Calculations on orthorhombic HfTaNbC3 in Imm2 (-0.5% uniaxial strain parallel to [100]) with SevenNet-0 (machine-learned potential) yield a ΔE vs. the undeformed cell of 0.280 meV per atom and a σ_uniaxial (tensile > 0) of -1.538 GPa.

Calculations on rhombohedral BaPtF in R-3m with PET-MAD-S 1.6 (machine-learned potential) yield a lowest zone-centre optic mode frequency (negative when imaginary) of 60.71 1/cm.

With HSE, we obtain for tetragonal Ba2PdH4 in I4/mmm a calculated smallest direct gap of 2.396 eV.

With r²SCAN, we obtain for tetragonal Ta5Pd2 in I4/mmm ((001) plane strained biaxially by +2.4%) a perpendicular strain ε⊥ along the (001) normal of -2.819 %.

With HSE06+D3(BJ), we obtain for triclinic ordered LuI0.5Cl0.5Br2 in P1 a bulk modulus K of 14 GPa.

With GGA-PBEsol, we obtain for monoclinic YLu3O8 in Cm (remark: without LO-TO splitting) a highest Γ-point phonon frequency of 898 1/cm.

With r²SCAN, we obtain for rhombohedral AlSiP in R3m ((11-20) plane strained biaxially by +1.5%) a calculated band gap Eg of 1.23 eV.

With PET-OMAD-S (machine-learned potential), we obtain for rhombohedral LiIrSe2 in R-3m a V/N of 18.0 Å3/atom.

Calculations on triclinic NaLa2TaS4O2 in P1 with DD-r2SCANH yield a calculated band gap Eg of 2.89 eV.

With r²SCAN, we obtain for cubic SrCaAgP in F-43m (remark: doubtful: the gap is so narrow that the bands may be inverted) an average electron effective mass of 0.17 m₀.

Calculations on Rb3NbSeTe3 in R3m (+2.4% biaxial strain in the (0001) plane, other dimensions held) with r²SCAN yield a nearest-neighbor distance averaged over all atoms of 2.875 Å, a shortest center-to-vertex distance in the Se coordination polyhedron of 2.371 Å and a longest Se–X distance (X = first-shell neighbor) of 2.371 Å.

With r²SCAN, we obtain for orthorhombic MnCu5 in Cmmm an electronic DOS in a window of about ±0.2 eV centered on the Fermi energy of 0.351 states/eV per atom, a spin polarisation of the electronic states near the Fermi level of -15.02 % and a maximum spin magnetic moment on a single atom of 4.006 μB.

With GGA-PBEsol, we obtain for Zr2AgIn in Pmmm a bulk resistivity at room temperature of 20.7 μΩ·cm.

Calculations on orthorhombic CaCd2ZnO4 in Imma with r²SCAN yield an average electron effective mass of 0.22 m₀.

With GGA-PBEsol, we obtain for monoclinic K3Co2BiO6 in C2/m (remark: not the ground state) a magnetic moment per atom of 0.51 μB/atom.

With r2SCAN+rVV10, we obtain for trigonal Pb6SSeTe4 in P3m1 an E_form of -0.55 eV/atom.

Calculations on monoclinic PtAu5 in C2/m with EAM (force field) yield a lowest zone-centre optic mode frequency (negative when imaginary) of 45.74 1/cm.

With HSE, we obtain for cubic Ra2ZrSnO6 in Fm-3m ((001) plane strained biaxially by +1%) a calculated smallest direct gap of 5.352 eV.

With r²SCAN, we obtain for orthorhombic Mg3Mn2FePt6 in Cmmm (remark: not the ground state) an electronic DOS in a window of about ±0.4 eV centered on the Fermi energy of 0.334 states/eV per atom, a spin polarisation of the electronic states near the Fermi level of -30.70 %, a highest phonon frequency at q = 0 for the cell used in the calculation of 317.5 1/cm, a maximum spin magnetic moment on a single atom of 4.126 μB and an energy of mixing ΔE_mix (reference states: MgFePt2 and MgMnPt2, both in space group P4/mmm) of 2.664 meV per atom.

Calculations on wurtzite BN (uniaxial ε_[11-20] = -4.5%, ε⊥ = 0) with non-SCC DFTB (tight binding) yield a ΔE vs. the undeformed cell of 32.05 meV per atom and a σ_uniaxial (tensile > 0) of -38.52 GPa.

Calculations on orthorhombic Sb2S3 ((001) plane strained biaxially by +1.5%) with r2SCAN+D3(BJ) yield a V/N of 25.1 Å3/atom. In experiments on unstrained Sb2S3 (Pnma), the volume is 24.25 Å³/atom (diffraction).

Calculations on hexagonal BiCuO2 in P63/mmc with r²SCAN (remark: without LO-TO splitting) yield a highest Γ-point phonon frequency of 693 1/cm.

Calculations on triclinic ZrAuCl6 in P-1 with r2SCAN+D3(BJ) yield a longest Au–X distance (X = first-shell neighbor) of 2.445 Å.

Calculations on trigonal Se in P3121 (+2.25% shear strain between [0001] and [1-100]) with rev-vdW-DF2 (remark: without LO-TO splitting) yield a highest Γ-point phonon frequency of 205 1/cm. Experimentally, unstrained Se (trigonal, P3121) has a highest zone-centre phonon of 233 cm⁻¹ (vibrational spectroscopy).

With GGA-PBEsol, we obtain for orthorhombic Hf2ZrRu3Fe3Si3 in Imm2 a VRH shear modulus G of 108.5 GPa, a VRH Young's modulus of 281.9 GPa, a highest phonon frequency at q = 0 for the cell used in the calculation of 334.1 1/cm, an energy of mixing ΔE_mix (reference states: ZrRuFeSi and HfRuFeSi, both in space group F-43m) of -0.219 meV per atom, a VRH Poisson's ratio of 0.299 and a polycrystalline longitudinal sound velocity of 6.072 km/s.

Calculations on Li2SiS3 in Cmc21 (at 4 GPa) with r²SCAN yield a longest Li–X distance (X = first-shell neighbor) of 2.409 Å and a (V − V0)/V0 of -8.049 %.

With GGA-PBEsol, we obtain for tetragonal Ru2Al3 in I4/mmm (-4.5% (110) biaxial strain, out-of-plane dimension fixed) an electronic DOS in a window of about ±0.2 eV centered on the Fermi energy of 0.239 states/eV per atom, a ΔE vs. the undeformed cell of 89.94 meV per atom and an average in-plane stress (tensile positive) of -26.94 GPa.

With r²SCAN, we obtain for Sr2LuPO6 in Fm-3m (started as C2/m) a density of 6.750 g/cm3, a nearest-neighbor distance averaged over all atoms of 1.976 Å, a unit cell dimension a of 7.773 Å and a shortest interatomic distance involving Lu of 2.160 Å.

Calculations on orthorhombic Al3BP3Sb in Pmm2 with BEEF-vdW yield a V/N of 20.4 Å3/atom.

Calculations on trigonal ordered Ga0.25In0.75As in P-3m1 with r²SCAN (remark: without LO-TO splitting) yield a highest Γ-point phonon frequency of 151 1/cm.

With MACE-MPA-0 (machine-learned potential), we obtain for Zr3NiO in Cmcm (+1% biaxial strain in the (001) plane) a V/N of 16.7 Å3/atom.

Calculations on rhombohedral CoCrO3 in R-3 with GGA-PBEsol yield a lowest zone-centre optic mode frequency (negative when imaginary) of 251.3 1/cm.